Formula & Space group & Case & Functional & Result & experimental value \\
\hline
L12 MnPt3 & - & - & DFT (PBEsol) & net moment 1.04 μB per atom & saturation moment per atom = 1.01 μB (Cu3Au type, 0 K, ordered state) \\
orthorhombic GeSi3 & Fmm2, #42 & -0.5% uniaxial strain along [001] & DFT (PBEsol) & lowest optical phonon at the zone centre (negative if imaginary) 112.8 cm⁻¹ & - \\
trigonal InGaSb2 & P3m1, #156 & -3.6% uniaxial strain along [11-20] & DFT (PBEsol) & mean transverse strain 0.904 % & - \\
tetragonal perovskite BTO & - & +1% uniaxial strain along [100] & SevenNet-l3i5 (machine-learned potential) & volume 13.5 Å³ per atom & unstrained BaTiO3 (P4mm): volume = 12.86 Å³/atom (diffraction) \\